Simulation summary

HSE06@PBE run on AlGaAs2 (P3m1) finished: computed energy band gap = 1.6 eV
MACE-MPA-0 (machine-learned potential) run on ScNi (Pm-3m), (001) biaxial strain, ε = +1.5% finished: mean atomic volume = 16 Å3/atom; vs measured: unstrained ScNi (Pm-3m): volume 15.94 Å³/atom (diffraction)
PBEsol+SOC run on K2PdC2 (P-3m1), on the lattice of Rb2PdC2 finished: me* = 0.37 mₑ
PBEsol run on RhHf2 (I4/mcm) finished: average DOS within approximately ±0.2 eV of the Fermi level = 1.301 states/eV per atom
PET-OMAD-S (machine-learned potential) run on SnSi3C2Ge2 (Pm) finished: formation energy per atom = 0.2 eV/atom
BLYP run on GaKSSe, 2D slab (remark: doubtful) finished: workfunction = 5.6 eV
rev-vdW-DF2 run on MoSeTe (P-6m2) finished: mean atomic volume = 23 Å3/atom
r2SCAN+rVV10 run on MgCd5S5Se (P3m1), pressure: 0.5 GPa finished: direction-averaged hole mass mh (harmonic mean) = 0.489 mₑ
LDA run on zinc-blende SiGe, uniaxial strain ∥ [111]: +2% finished: direction-averaged hole mass mh (harmonic mean) = 0.129 mₑ, strain energy Es = 4.405 meV atom⁻¹, applied uniaxial stress (σ > 0 for tension) = 3.414 GPa
PBEsol run on Cu2ClI (R-3m) finished: formation energy per atom = -0.1 eV/atom
PW91 run on Ga2SeS, 2D slab (remark: doubtful) finished: IP = 6.2 eV
LDA run on beta-manganese dioxide (remark: not the ground state; doubtful) finished: average DOS within approximately ±0.2 eV of the Fermi level = 0.873 states/eV per atom, DOS spin polarization near EF = -9.59 %, energy per atom referenced to the Fd-3m structure = -105.4 meV atom⁻¹
PBEsol run on Lu3La3Ga2O10 (Fmm2) finished: formation energy per atom = -2.8 eV/atom
PBE+D3(BJ) run on CuSnO2 (P4mm) (remark: doubtful) finished: c lattice constant = 4.089 Å
LAK run on Bi4GaCdSr2 (I-4m2) finished: average DOS within approximately ±0.2 eV of the Fermi level = 0.251 states/eV per atom
PBE run on HgCdSTe (P3m1) finished: mean atomic volume = 32 Å3/atom
r2SCAN run on Ti4Co7Ge6 (Im-3m), at 3 GPa finished: mean atomic volume = 13 Å3/atom
r2SCAN run on Ni2MgP (Pnma), uniaxial strain ∥ [001]: -1% finished: average DOS within approximately ±0.4 eV of the Fermi level = 0.365 states/eV per atom
PBE run on TiSiO4 (Pmma) finished: computed energy band gap = 3.3 eV
PET-OMAD-S (machine-learned potential) run on AlBN2 (P3m1), (0001) biaxial strain, ε = -4.5% finished: strain energy Es = 63.46 meV atom⁻¹, ⟨σ∥⟩ (tension positive) = -30.24 GPa
LAK run on cubic VSrO3, spin-unpolarized finished: average DOS within approximately ±0.4 eV of the Fermi level = 0.354 states/eV per atom, energy relative to the ferromagnetically initialized configuration = 117.1 meV per V atom
PBE+U run on Ba6Ti5MnO18 (P3m1) finished: formation energy per atom = -3.4 eV/atom
PBEsol run on Hg6ZnSeTe6 (R3m) finished: lattice parameter a = 4.527 Å, c lattice constant = 77.72 Å, theoretical density = 7.633 g/cm³, average nearest-neighbor distance = 2.758 Å, shortest Zn–X distance (X in the first shell) = 2.631 Å, longest Zn bond length in the first coordination shell = 2.667 Å
LDA run on WZn4O7 (F-43m), (111) biaxial strain, ε = +1% finished: mean atomic volume = 12 Å3/atom